First-principles data

crystal	symmetry	case	functional	remark	result	lab value
CsBrF2	P63/mmc	-	rMGGAC	-	electron effective mass m* 1.39 m0	-
SrNi3Si2	P6/mmm	-	r²SCAN	-	crystal density 6.013 g cm⁻³; mean nearest-neighbour (NN) spacing 2.474 Å; unit-cell edge length a 5.389 Å; c 3.512 Å; average of the 4 shortest interatomic distances from the Ni site 2.346 Å	-
orthorhombic AlPt	Pmma	lattice parameters set to CoPt values	rev-vdW-DF2	-	DOS near E_F (about ±0.4 eV) 0.271 states/eV per atom	-
LiCrSe2	R3m	-	PBEsol	without LO-TO splitting	maximum zone-center phonon frequency (no LO-TO splitting) 403 cm⁻¹	-
Mg6ZrO8	Fm-3m	-	r2SCAN+D3(BJ)	-	static relative permittivity 11.7	-
monoclinic KBaGaO3	C2/m	-	SevenNet-0 (machine-learned potential)	-	ΔH_f -1.97 eV/atom	-
tetragonal Nb2Cu	P4/nmm	-	HSEsol	-	computed VBM–CBM gap 0.00 eV	-
Al4AsS3	I4/mmm	+3.6% uniaxial strain along [001]	HSE06	without LO-TO splitting	maximum zone-center phonon frequency (no LO-TO splitting) 310 cm⁻¹	-
R-Nb2O5	-	+1% uniaxial strain parallel to [010]	GLLB-SC	-	computed VBM–CBM gap 4.54 eV	unstrained Nb2O5 (U3O8 type): band gap = 3.3 eV
LaFClI	R3m	+0.75% biaxial strain in the (0001) plane	MGGAC	-	computed VBM–CBM gap 3.80 eV	-
GaAlIn2PAs3	Pmm2	-	PBEsol	-	lowest ω_opt(Γ) (< 0 if imaginary) 52.79 cm⁻¹	-
triclinic Fe2AsPTe2	P-1	-	HSEsol	-	V/N 16.4 Å³/atom	-
cubic MgO2	-	-1% (001) biaxial strain	r2SCAN+rVV10	-	V/N 9.2 Å³/atom	-
tetragonal BaSr2SnO	P4/mmm	-	PET-OMAD-S (machine-learned potential)	-	compression modulus 44 GPa	-
orthorhombic CaNiPt2Al2	Cmmm	-	MACE-MPA-0 (machine-learned potential)	-	G_Hill 61.08 GPa; VRH-averaged elastic modulus E 155.4 GPa; maximum zone-centre phonon frequency ω_max of the modelled cell 333.8 cm⁻¹; mixing energy relative to CaNi3Al2 and CaPt3Al2 in the P6/mmm structure -49.39 meV per atom; ν (Hill average) 0.272; longitudinal sound velocity v_l (polycrystalline) 4.700 km s⁻¹	-
HfSiCSn	R3m	-	TM	-	ΔH_f 0.46 eV/atom	-
monoclinic CaFeOS	P21	+2.4% (100) biaxial strain	HISS	-	V/N 18.4 Å³/atom	unstrained CaFeOS (P63mc): volume = 17.29 Å³/atom (293 K, diffraction)
tetragonal CdCuGe2P4	I-4	-	PET-OMat-S (machine-learned potential)	-	lowest ω_opt(Γ) (< 0 if imaginary) 77.25 cm⁻¹	-
InAuSb2	Cmmm	-	PBEsol	doubtful	average electron speed at the Fermi level 7.137 10⁵ m/s	-
Ir5Co3	P4/mmm	-	SevenNet-l3i5 (machine-learned potential)	-	lowest ω_opt(Γ) (< 0 if imaginary) 64.00 cm⁻¹	-
Rb2TaMnF6	Fm-3m	-	PBEsol+SOC	doubtful: a reported test of magnetic order or of stability may not show what is said of it	magnetic moment 0.21 Bohr magnetons per atom	-
AgCNSe	Pnnm	-	PBEsol	-	V/N 21.8 Å³/atom	-
CoNiCuAl3	P3m1	+1.6% biaxial strain in the (11-20) plane	r²SCAN	-	lattice strain perpendicular to the (11-20) planes -0.999 %	-
rhombohedral Co3PdGeSi3	R3	-	mBEEF	doubtful: it includes the strain energy of another functional's geometry	ΔH_f -0.37 eV/atom	-